DFT results

C2CdFeO6 (R-3), NM calculation
functional: r²SCAN
remark: doubtful: the cells may be in different spin or electronic states, so their differences needn't come from the stated change
relative energy vs. the run started from ferromagnetic order: 901.7 meV per Fe atom

HgSe2Zn (Cm), Pm-ordered, unlike-pair fraction 50%
functional: HSE06
volume per atom: 26.2 Å³ per atom

Ac2FeNaS6 (Fm-3m)
functional: r²SCAN
volume per atom: 21.7 Å³ per atom

Cl6PtTa (C2/m)
functional: r2SCAN+rVV10
ρ: 5.017 g cm⁻³
⟨d_NN⟩: 2.337 Å
a-axis length: 11.88 Å
lattice parameter b: 6.567 Å
c-axis lattice parameter: 5.491 Å
∠(a, c) of the conventional cell: 114.5 °

BiLi3 (P63/mmc)
functional: HSE06
calculated E_g: 0.83 eV
measured: BiLi3 (Fm-3m): band gap = 0.7 eV (thermal gap)

Au3Ni4In2 (C2/m), +2% biaxial strain in the (001) plane, other dimensions held
functional: PBEsol
D(E) averaged from about 0.2 eV below to about 0.2 eV above E_F: 0.584 states/eV per atom
strain energy per atom: 13.23 meV/atom
⟨σ_∥⟩ (tension positive): 6.816 GPa

Cr2Mo4Ta3 (P-3m1), uniaxial [1-100] strain of +1.5%
functional: optB88-vdW
D(E) averaged from about 0.2 eV below to about 0.2 eV above E_F: 0.620 states/eV per atom

Nb2SeS (Cm), +2% biaxial strain in the (001) plane
functional: MS-B86bl
D(E) averaged from about 0.4 eV below to about 0.4 eV above E_F: 0.663 states/eV per atom

As2Cs2CuKRb2 (R-3m)
functional: r²SCAN
volume per atom: 36.0 Å³ per atom

Ca3Hf4Sb8Sr (R-3m), at 4 GPa
functional: r²SCAN
D(E) averaged from about 0.4 eV below to about 0.4 eV above E_F: 0.193 states/eV per atom

C14H24Ge2 (C2/m)
functional: HSE06+D3
remark: doubtful
electron band mass: 2.39 m_0

monoclinic benzene (C6H6), at 4 GPa
functional: LDA
volume per atom: 7.0 Å³ per atom
measured: C6H6 (P21/c) at ambient pressure: volume = 8.58 Å³/atom (296 K, diffraction)

BGa3N2Sb2 (Pm)
functional: PBEsol
volume per atom: 16.5 Å³ per atom

GeSc6SnTe4 (C2/m)
functional: SevenNet-l3i5 (machine-learned potential)
Hill-averaged shear modulus G_H: 21.93 GPa
Young's modulus (Voigt–Reuss–Hill average): 56.70 GPa
Poisson's ratio ν_H in the Hill approximation: 0.292
longitudinal sound speed in the polycrystalline material: 3.787 km s⁻¹
transverse acoustic velocity v_T in polycrystalline form: 2.051 km s⁻¹
Debye temperature from elastic wave velocities: 230.7 K

Ba2CdO6Se (Fm-3m)
functional: SCAN
volume per atom: 13.7 Å³ per atom

GaY4Zn3 (R-3m), uniaxial [1-100] strain of +3.6%
functional: mBEEF
D(E) averaged from about 0.2 eV below to about 0.2 eV above E_F: 0.801 states/eV per atom